Simulation summary

ZrS3 (P21/m) by PET-OMat-S+D3(BJ) (machine-learned potential) -> Hill shear modulus 24.80 GPa, isotropic Young's modulus in the Voigt–Reuss–Hill (VRH) scheme 62.31 GPa, Poisson's ratio ν_H in the Hill approximation 0.256
InAlN2 (P3m1), +1.5% uniaxial strain along [0001] by HSEsol -> computed direct gap E_g,dir 1.427 eV [experimental value: Al0.5In0.5N (alloy, wurtzite, P63mc): optical gap = 2.56 eV (film, sputtered on sapphire, degenerate n-type 10^20-10^21 cm-3, Burstein-Moss shifted)]
RbVO2 (P4/mmm) by PBEsol -> theoretical density 4.875 g cm⁻³, mean nearest-neighbor separation 2.410 Å, a-axis lattice constant 3.450 Å, lattice constant c 4.819 Å, average Rb-site bond length (6 nearest neighbors) 2.430 Å
Zn3Mg3SSe5 (P3m1) by PBE -> hole conductivity effective mass (directional harmonic mean) 0.452 mₑ
MoSeTe (R3m), -1.2% biaxial strain in the (0001) plane by GW (G₀W₀@PBEsol) -> computed electronic band gap 0.9 eV
CdNi4Ce (F-43m) by PET-OMat-S (machine-learned potential) -> volume per atom 15 Å3/atom [experimental value: volume = 14.72 Å³/atom (diffraction)]
half-Heusler PtHfGe (F-43m) by HSEsol -> computed direct gap E_g,dir 1.821 eV
In3ScO6 (R3), ε = +2% along [11-20], all other strain components zero by PBEsol -> electron effective mass m* 0.26 mₑ
ordered GaP0.75Sb0.25 (Amm2), uniaxial strain ∥ [100]: +1% by PBE -> E_strain 0.718 meV atom⁻¹, uniaxial stress (tension positive) 1.065 GPa
GaSc2N3 (Immm) by PBEsol (remark: doubtful: it includes the strain energy of another functional's geometry) -> heat of formation -1.4 eV/atom
CoFe2Mn (C2/m) by PBE -> N(E) within ~0.2 eV of E_F 1.024 states/eV per atom, spin polarization near the Fermi level 35.34 %, highest spin magnetic moment among all atomic sites 2.446 Bohr magnetons
orthorhombic InS (Pnnm), at 1 GPa by PBEsol -> longest In bond length in the first coordination shell 2.757 Å, (V − V_0)/V_0 -3.408 %
Ga3P2As (I-4m2) by GFN1-xTB (tight binding) -> elastic stiffness c44 44.22 GPa, Poisson's ratio ν_H in the Hill approximation 0.271, hardness (Vickers, empirical estimate) 5.318 GPa, polycrystalline longitudinal elastic wave velocity v_l 5.179 km/s, speed of sound (shear waves, polycrystal) 2.905 km/s, Debye temperature derived from elastic moduli 338.7 K
AlYN2 (P-4m2), ordered Pm structure with 67% unlike-atom pairs by PBE -> energy difference ΔE with respect to the R3m ordered configuration -39.79 meV atom⁻¹
ordered Sn0.5Ge0.25Si0.25O2 (Pm) by PBEsol -> a-axis lattice constant 4.503 Å, lattice parameter b 3.015 Å, lattice constant c 9.169 Å, theoretical density 6.218 g cm⁻³, mean nearest-neighbor separation 1.901 Å, β (conventional cell) 90.46 degrees
ordered Sc0.25In0.25Al0.5N (P2/m) by PBE -> computed direct gap E_g,dir 1.956 eV
cubic GaMo4S8 by rev-vdW-DF2 -> highest spin magnetic moment among all atomic sites 0.175 Bohr magnetons
NiTi3Si4 (Pm), +2% equibiaxial strain in (001) by r2SCAN -> N(E) within ~0.2 eV of E_F 0.459 states/eV per atom, E_strain 3.493 meV atom⁻¹, average of the two in-plane principal stresses (tension taken as positive) 2.382 GPa
ScAlN2 (P4/mmm), -1% biaxial strain in the (001) plane by WC -> E_strain 3.093 meV atom⁻¹, average of the two in-plane principal stresses (tension taken as positive) -4.904 GPa
Mg2Pt3O8 (R-3m) by PBEsol -> a-axis lattice constant 6.029 Å, lattice constant c 14.51 Å, theoretical density 8.308 g cm⁻³, mean nearest-neighbor separation 2.034 Å, shortest O–neighbor distance in the first coordination shell 2.003 Å, longest O bond length in the first coordination shell 2.222 Å
Zn3Pt4Si3 (P2/m) by PBE -> theoretical density 11.00 g cm⁻³, mean nearest-neighbor separation 2.468 Å, a-axis lattice constant 5.294 Å, lattice parameter b 4.071 Å, lattice constant c 7.428 Å, β (conventional cell) 90.16 degrees
bcc Ag by revPBE -> N(E) within ~0.2 eV of E_F 0.287 states/eV per atom, mean magnitude of the group velocity on the Fermi surface 13.71 10⁵ m/s
Magnéli phase V5O9 (P-1), +0.8% equibiaxial strain in (001) by PBEsol -> volume per atom 10 Å3/atom [experimental value: unstrained V5O9 (P-1): volume = 9.99 Å³/atom (diffraction)]
ordered W0.5Mo0.5Se2 (P-6m2) by rVV10 -> volume per atom 21 Å3/atom